Calculated properties

Calculations on β-K3AlF6 [I4/m] with PBEsol yield a formation energy of -3.18 eV/atom. In experiments on K3AlF6 (tetragonal, I41/a), the formation enthalpy is -3326.3 kJ/mol (298 K).
Calculations on α-MoO3 [Pnma] with RPBE (remark: it relaxed far from the starting structure) yield a formation energy of -1.81 eV/atom. Experiment gives it a formation enthalpy of -745.3 kJ/mol (298 K, Kubaschewski thermochemical tables).
Calculations on cubic Ce₃Pd₃Bi₄ [I4̄3d, cubic] with PBE yield a formation energy of -0.79 eV/atom.
Calculations on hexagonal Pt₂B [P6₃/mmc, hexagonal] with HSE06 yield a formation energy of -0.27 eV/atom.